Computed values

Ni₃Co₂ [Cmmm] by HSE => net magnetization 1.27 μ_B/atom
NiPt₇Sn [Imm2] by MACE-MPA-0 (machine-learned potential) => volume 15.7 Å3/atom
BeCuGaS₃ [Cc] by MS1 => CBM effective mass 0.28 m_e
Zr₄MoN₄ [I4/m], -0.75% isotropic strain within the (001) plane by LDA => near-Fermi-level density of states (DOS, window half-width ≈ 0.2 eV) 0.226 states/eV per atom
MgCo₆GaC₂ [Fm3̄m], under uniaxial strain of +1.5% in the [111] direction by GGA-PBEsol => volume 10.2 Å3/atom
SrCrO2 [P4/mmm] by PBEsol+SOC (remark: not the ground state) => near-Fermi-level density of states (DOS, window half-width ≈ 0.2 eV) 0.735 states/eV per atom, largest local magnetic moment (spin contribution) 2.641 μB, largest orbital moment magnitude on any atom 0.042 μB
Ti₂SnPtS₈ [P3m1] by HLE16 => hole effective mass mh* harmonically averaged over directions 2.035 m_e
Fe3GaN [Cmcm], +1.5% biaxial strain in the (001) plane, other dimensions held by r²SCAN => average nearest-neighbor distance ⟨dNN⟩ 2.058 Å, shortest Ga nearest-neighbour distance 2.498 Å, distance from Ga to its farthest first-shell neighbor 2.864 Å
NaAg₂TlSe₂ [P3̄m1] by GGA-PBEsol => B0 38 GPa
HfTi₂PdNi₃P₄ [Pm], +1% isotropic strain within the (001) plane by r²SCAN => near-Fermi-level density of states (DOS, window half-width ≈ 0.4 eV) 0.346 states/eV per atom, elastic strain energy 2.577 meV atom⁻¹, mean biaxial stress (tension positive) 2.845 GPa
Ti₂WCr₂Mo [C2/m] by GGA-PBEsol => volume 14.8 Å3/atom
C₄H₁₅B₁₁Br₆Ge [P1̄] by DD-RSH-CAM => computed energy band gap 6.68 eV
La3TiAl2O9 [P-3m1] by HSE => largest local magnetic moment (spin contribution) 0.818 μB
LiCdInSe₃ [Cm], +3% (010) biaxial strain, out-of-plane dimension fixed by MACE-MPA-0 (machine-learned potential) => elastic strain energy 10.50 meV atom⁻¹, mean biaxial stress (tension positive) 1.861 GPa
orthorhombic SiS2 [Ibam], -1.5% biaxial strain in the (010) plane by RS-DDH => computed energy band gap 4.68 eV
Ca₂TiRh₃ [R3̄m], +2.4% isotropic strain within the (112̄0) plane by r²SCAN => near-Fermi-level density of states (DOS, window half-width ≈ 0.2 eV) 0.804 states/eV per atom, elastic strain energy 12.14 meV atom⁻¹, mean biaxial stress (tension positive) 4.453 GPa
La₂GeBr₂ [R3̄m] by rVV10 => computed energy band gap 0.37 eV
CuGa₃ [Cmmm] by r²SCAN (remark: doubtful: it relaxed to a cell whose proportions differ from the given one's by over 8%) => heat of formation 0.11 eV/atom
Cu₂CdHfSe₄ [P1] by r²SCAN => hole effective mass mh* harmonically averaged over directions 0.493 m_e, ΔE vs. I4̄2m order 71.57 meV atom⁻¹
Ti3NiRh2 [P4/mmm] by r²SCAN => heat of formation -0.65 eV/atom
Ba₂TlNbO₆ [I4/m] by mTASK => CBM effective mass 0.30 m_e
Ga₄Al₃P₄As₃ [Imm2] by r²SCAN => B0 82 GPa
PbBeZn2Se4 [P3m1] by GGA-PBEsol => heat of formation -0.52 eV/atom
kyanite (Al₂SiO₅) [P1̄] by HSE => lattice parameter a 5.572 Å, unit-cell edge length b 7.126 Å, cell parameter along the c axis 7.851 Å, theoretical density 3.667 g/cc, average nearest-neighbor distance ⟨dNN⟩ 1.715 Å, shortest Al nearest-neighbour distance 1.817 Å [measured: a = 7.126, b = 7.852, c = 5.572 Å (single crystal, single-crystal X-ray diffraction, on the paper's own axes), density = 3.6 g/cm³ (kyanite, from specific gravity)]
WVS₂Te₂ [P6̄m2], AFM, alternating (101̄0) planes by rev-vdW-DF2 => near-Fermi-level density of states (DOS, window half-width ≈ 0.4 eV) 0.716 states/eV per atom, largest local magnetic moment (spin contribution) 0.120 μB, energy relative to the ferromagnetically initialized configuration 3.95 meV per V atom
Ba2IrNiZn6 [R-3m], -1% uniaxial strain along [1-100] by r²SCAN => volume 21.5 Å3/atom
Ba3Mn2O7 [Imm2] by LAK => computed energy band gap 0.46 eV
ScTaN₂O [P4mm] by BEEF-vdW => second-order elastic constant C11 178.5 GPa, second-order elastic constant C12 72.70 GPa, second-order elastic constant C13 44.24 GPa, second-order elastic constant C33 73.69 GPa, second-order elastic constant C44 -230.1 GPa
stibnite Sb2S3 [Pnma], +1.5% uniaxial strain along [001] by r²SCAN+D3(BJ) => hole effective mass mh* harmonically averaged over directions 0.591 m_e, elastic strain energy 0.533 meV atom⁻¹, σ (uniaxial, tension positive) 0.502 GPa
NaBeP [P6₃/mmc] by r²SCAN => lattice parameter a 3.677 Å, cell parameter along the c axis 8.714 Å, theoretical density 2.050 g/cc, average nearest-neighbor distance ⟨dNN⟩ 2.429 Å
Ir2PtNi [P4/mmm] by MS-PBEl => near-Fermi-level density of states (DOS, window half-width ≈ 0.2 eV) 1.136 states/eV per atom, average vF 3.972 10⁵ m/s
Nb₄Zn [Fmmm], cell parameters taken from Nb₄Au by r²SCAN => near-Fermi-level density of states (DOS, window half-width ≈ 0.2 eV) 0.907 states/eV per atom